Calculated properties

## ZrSe3 (space group P21/m)
rev-vdW-DF2 results
volume: 23.9 Å³ per atom
lab value: volume 23.89 Å³/atom (diffraction)

## O9Sr3Ti2Zr (space group P-3m1), neutral Va(Ti), 30-atom cell, chemical potentials of the pure elements
MACE-MPA-0 (machine-learned potential) results
formation energy: 14.45 eV